Simulation summary

Y$_{3}$InO$_{6}$ (space group R-3), (14-50) facet, terminated by O over YO by r²SCAN => E$_{SS}$ − E$_{V}$ (filled surface states) 0.80 eV, offset of the empty surface band minimum below the bulk CBM 1.18 eV, mean in-plane tensile surface stress 0.5 N/m
vanadium disulfide (VS$_{2}$) (space group R-3m) by HSE => theoretical single-layer band gap 0.58 eV
ordered Mg$_{0.125}$Cd$_{0.875}$Te (space group F-43m), N substituting for Te (N$_{\mathrm{Te}}$), site 16e, (x, y, z) = (0.12, 0.12, 0.12), μ limit with the lowest defect E$_{form}$ by r2SCAN+rVV10 with HSE06 band edges => energy of formation for net charge +1 with the electron chemical potential at the VBM 3.70 eV, energy of formation for net charge 0 with the electron chemical potential at the VBM 3.30 eV, energy of formation for net charge -1 with the electron chemical potential at the VBM 3.39 eV
SrCa$_{3}$Hf$_{4}$O$_{12}$ (space group Pm), O vacancy defect (Vac$_{\mathrm{O}}$), crystallographic site 1b, atomic coordinates (0.09, 0.5, 0.49) by r2SCAN with HSE06 band edges (remark: further charges may be stable) => full width at half maximum of the emission band at 300 K for hole capture at charge +1 0.66 eV
EuOBr (space group P4/nmm) by r2SCAN+rVV10 => average volume per atom 20.4 Å³/atom; vs experiment: volume = 20.57 Å³/atom (diffraction)
Cs2HfF6 (space group P-3m1), F vacancy by DD-RSH-CAM => charge-state transition level (0/1+) referenced to the VBM 10.20 eV, charge-state transition level (0/1+) under the CBM 3.31 eV, charge-state transition level (1-/0) referenced to the VBM 11.81 eV, charge-state transition level (1-/0) under the CBM 1.70 eV
TiCuGe$_{2}$ (space group P4/nmm), (112) facet, terminated by Ge over Ti$_{2}$Cu$_{2}$Ge$_{2}$ by r²SCAN => surface energy 1.40 J/m^2
α-quartz silicon dioxide, diffusion of interstitial Zn, q = +2 by HSE => [0 0 1] migration barrier 0.11 eV
BaAg$_{2}$SnSeS$_{3}$ (space group P1), S antisite on the Se site (S$_{\mathrm{Se}}$), under the most favorable growth conditions for the defect by r2SCAN+rVV10 with HSE06 band edges (remark: further charges may be stable) => energy of formation for net charge 0 with the electron chemical potential at the VBM -0.05 eV
Cu2ZrTe3 (space group C2/m), Tb on Cu's site, site 4i at 0.05 0 0.15 by HSE (remark: further charges may be stable; 4f levels left out) => charge-state transition level (1+/2+) referenced to the VBM 0.06 eV, charge-state transition level (1+/2+) under the CBM 0.24 eV, charge-state transition level (0/1+) referenced to the VBM 0.24 eV, charge-state transition level (0/1+) under the CBM 0.06 eV
GaAs, F migration by the interstitial mechanism, zinc-blende, charge -1 by r²SCAN (remark: not checked against measurements) => energy barrier for migration in three dimensions 1.05 eV
perovskite BaZrS3 (space group Pnma), interstitial H by DD-RSH-CAM => charge-state transition level (0/1+) referenced to the VBM 1.99 eV, charge-state transition level (0/1+) under the CBM 0.00 eV
rock-salt CaO (space group Fm-3m), interstitial Li, in the growth that favours it most by r2SCAN with HSE06 band edges => energy of formation for net charge +1 with the electron chemical potential at the VBM -1.86 eV, energy of formation for net charge 0 with the electron chemical potential at the VBM 3.41 eV
ordered In$_{0.25}$Al$_{0.75}$N (space group Cm), In vacancy defect (Vac$_{\mathrm{In}}$), chemical potential limit: equilibrium with host decomposition phases by r2SCAN with HSE06 band edges => energy of formation for net charge +3 with the electron chemical potential at the VBM 3.62 eV, energy of formation for net charge +2 with the electron chemical potential at the VBM 4.20 eV, energy of formation for net charge 0 with the electron chemical potential at the VBM 5.63 eV, energy of formation for net charge -1 with the electron chemical potential at the VBM 7.35 eV, energy of formation for net charge -2 with the electron chemical potential at the VBM 9.57 eV, energy of formation for net charge -3 with the electron chemical potential at the VBM 12.56 eV
Mn2Sn3O8 (space group C2/m), (100) surface, ending in Mn over 2 O, from the bulk band edges by HSE => E$_{vac}$ − E$_{CBM}$ 3.56 eV
ZrSnS$_{3}$ (space group Pnma), Sn vacancy defect (Vac$_{\mathrm{Sn}}$) by HSE => charge-state transition level (2-/0) referenced to the VBM 0.63 eV, charge-state transition level (2-/0) under the CBM 0.90 eV